Q: What does DFT (r2SCAN) give for Ge5SSe2Te2 (space group R3m)?
A: The energy of formation is -0.1 eV per atom.

Q: What does DFT (r2SCAN) give for YPt2Cu (space group P4/mmm)?
A: The energy of formation is -0.9 eV per atom.

Task: estimate the DFT-LDA result for HfSiO4 (space group I41/amd) (remark: doubtful: it includes the strain energy of another functional's geometry).
Answer: energy of formation -3.6 eV per atom
Measurements on HfSiO4 (I41/amd) find a formation enthalpy of -2050 kJ/mol (powder, 298 K, drop solution calorimetry).

Q: What does SCAN give for RhAl2In (space group I-4m2)?
A: The energy of formation is -0.3 eV per atom.

Q: What does DFT (PBEsol) give for YRhPt (space group Imma)?
A: The energy of formation is -0.9 eV per atom.

Q: What does DFT (PBEsol) give for ScBiO3 (space group Cc)?
A: The energy of formation is -2.4 eV per atom.

Task: estimate the DFT-LDA result for Cu2C4N2H4IBr (space group P1) (remark: doubtful: it includes the strain energy of another functional's geometry).
Answer: energy of formation -0.2 eV per atom

Task: estimate the SG4 result for Hf2ZrInC (space group P4/mmm).
Answer: energy of formation -0.6 eV per atom